rhombohedral Y₄Pd₂Ag (R3̄m); GGA-PBEsol; enthalpy of formation: -0.5 eV/atom
tetragonal Ir₈Al(001) surface (I4/mmm), 7.7 Å film; PET-OMat-S (machine-learned potential); surface energy σ: 2.6 J/m^2
AgSn2 (I4/mmm); r2SCAN meta-GGA; density of states N(E) averaged over approximately EF ± 0.4 eV: 0.379 states/eV per atom
Ti2WCu (P4/mmm), neutral Ti-on-Cu antisite, 32-atom cell; HSE06 hybrid DFT; density of states N(E) averaged over approximately EF ± 0.4 eV: 0.756 states/eV per atom
monoclinic magnesium oxalate (P2₁/c), neutral vacant O site (Vac_O) (2-fold site), 28-atom cell; TASK; calculated largest Eg near the Fermi energy: 2.771 eV; calculated ε(lowest unoccupied) − ε(highest occupied): 2.507 eV
Ta₅Nb₂, (101)-cut slab, about 10 Å thick ({710} on the underlying cubic axes), with W for the outermost Ta; SOGGA; density of states N(E) averaged over approximately EF ± 0.2 eV: 1.053 states/eV per atom
La4Ni3Pt3Mn2Si8 (C2); HSE06 hybrid DFT; enthalpy of formation: -0.9 eV/atom
tetragonal Ti₅Mn₄Co (P4/mmm); r2SCAN meta-GGA (remark: doubtful); density of states N(E) averaged over approximately EF ± 0.2 eV: 0.751 states/eV per atom; spin polarization around the Fermi energy: -64.50 %; highest spin magnetic moment among all atomic sites: 2.045 μ_B
In4GeS3 (I4/mmm), neutral In vacancy (next to 1 Ge and 5 S), 32-atom cell, from the pure elements; r2SCAN meta-GGA; formation enthalpy: 0.3 eV
triclinic InGaAlAsSb₂ (P1); r2SCAN meta-GGA; median of the optical transition energies: 3.610 eV; enthalpy of mixing ΔH_mix from the Cm end members Ga₂AlAsSb₂ and In₂AlAsSb₂: -5.299 meV per atom
tetragonal TaRhNiZn(100) surface (I4̄m2), 5.8 Å film; HSE06 hybrid DFT; density of states N(E) averaged over approximately EF ± 0.2 eV: 0.421 states/eV per atom
monoclinic HfZrS₂Se₂ (Cm), 2D sheet, 2 layers; vdW-DF3-opt2; ionization energy: 6.0 eV
rock-salt indium phosphide (Fm3̄m); GGA-PBEsol (remark: doubtful); density of states N(E) averaged over approximately EF ± 0.4 eV: 0.408 states/eV per atom
tetragonal Ba₂CaAu (P4/mmm), neutral vacant Ca site (Vac_Ca), 32-atom cell; r2SCAN+SOC; density of states N(E) averaged over approximately EF ± 0.4 eV: 1.004 states/eV per atom
Zr3Cr2N5 (C2/m), neutral Zr vacancy (site 2 of 2), 30-atom cell; DFT-LDA; density of states N(E) averaged over approximately EF ± 0.4 eV: 0.272 states/eV per atom; spin polarization around the Fermi energy: -0.76 %; total spin magnetic moment of the cell: 14.5 μ_B; highest spin magnetic moment among all atomic sites: 2.628 μ_B
trigonal UBi₂O₆ (P3̄m1); PBEsol+U; average volume per atom: 14 Å3/atom
orthorhombic SnSi₃(010) surface (Imm2), 19.8 Å film, hydrogen-capped; GGA-PBEsol; calculated smallest direct gap: 0.177 eV
tetragonal magnesium indium selenide(101) surface (I4̄2m), 5.2 Å film; r2SCAN meta-GGA; calculated smallest direct gap: 2.075 eV
V4Al5 (I4/mmm); HSE06 hybrid DFT; calculated energy band gap: 0.0 eV
orthorhombic FeAs₂O (Pmc2₁), neutral vacant O site (Vac_O), 32-atom cell; HSE06 hybrid DFT; calculated largest Eg near the Fermi energy: 1.055 eV; calculated ε(lowest unoccupied) − ε(highest occupied): 1.055 eV; total spin magnetic moment of the cell: 0.000 μ_B; highest spin magnetic moment among all atomic sites: 3.421 μ_B
tetragonal Ta₃B₂ (P4/mbm), Ag on the Ta site (Ag_Ta) (6-fold site), 1 in 24; r2SCAN meta-GGA; unit cell dimension a: 6.177 Å; lattice constant c: 3.305 Å; average bond length at the dopant site (6 nearest neighbors): 2.538 Å; relative change in mean atomic volume: 0.398 %
VTaO4 (P2/c), neutral V-on-Ta antisite, 24-atom cell; HISS; calculated ε(lowest unoccupied) − ε(highest occupied): 2.353 eV; total spin magnetic moment of the cell: 8 μ_B; highest spin magnetic moment among all atomic sites: 1.669 μ_B
monoclinic Hg₃Zn₅S₄Te₄ (Pm), Sb on the Te site (Sb_Te) (site 4 of 4), 1 in 8; DFT-LDA (remark: doubtful: it includes the strain energy of another functional's geometry); substitution energy: 1.2 eV
monoclinic V₅Se₂S₂ (C2/m), neutral vanadium on the Se site, 27-atom cell, from the pure elements; r2SCAN+rVV10+SOC (remark: doubtful: it includes the strain energy of another functional's geometry); formation enthalpy: 3.4 eV
Ga2B5P6Sb (R3m), neutral Ga-on-B antisite (site 1 of 5), 42-atom cell, from the pure elements; PET-OMAD-S (machine-learned potential); formation enthalpy: -0.1 eV
ZrTi₂Sn₂Se₁₀, neutral vacant Sn site (Vac_Sn) in a sheet, 30-atom cell; r2SCAN meta-GGA (remark: doubtful: the cell, or its vacuum, may be too small for this result); avg. 1NN radial relaxation around the defect (+ outward, − inward): 0.118 Å; maximum host-atom displacement Δr_max: 0.708 Å
Au2Cu (Pnma); HSE06 hybrid DFT; calculated energy band gap: 0.0 eV
rhombohedral K₄Au₇Ge₂ (R3̄m), Al on the Ge site (Al_Ge), 1 in 4; r2SCAN meta-GGA; substitution energy: -0.2 eV
L10 CoPt; mBEEF; density of states N(E) averaged over approximately EF ± 0.4 eV: 0.833 states/eV per atom; spin polarization around the Fermi energy: -60.42 %; highest spin magnetic moment among all atomic sites: 2.135 μ_B; vs lab value: ordered moment = 1.7 μB (for Co, on a powder)
Ba3PtAs4 (C2/m), Co substituting for Pt, 1 in 5; r2SCAN meta-GGA; unit cell dimension a: 7.750 Å; lattice constant b: 16.27 Å; lattice constant c: 5.143 Å; average bond length at the dopant site (4 nearest neighbors): 2.416 Å; relative change in mean atomic volume: -0.293 %
monoclinic Ni₈Cu₃(100) surface (C2/m), 11.3 Å film; GGA-PBEsol; electron work function: 4.8 eV
cubic molybdenum mononitride (Pm3̄m), neutral B interstitial (Bᵢ), 24-atom cell; r2SCAN+SOC; density of states N(E) averaged over approximately EF ± 0.4 eV: 0.429 states/eV per atom